1. Hg2SSe (#156): Stillinger-Weber (force field) elastic constant C44 19.19 GPa, Poisson's ratio (Hill average) 0.340, longitudinal speed of sound in a polycrystal 3.313 km/s, transverse speed of sound in a polycrystal 1.631 km/s, elastic Debye temperature 182.8 K
2. Ti2CS (#194): PET-OMat-S (machine-learned potential) volume 12.5 Å³/atom [experiment: volume = 12.49 Å³/atom (diffraction)]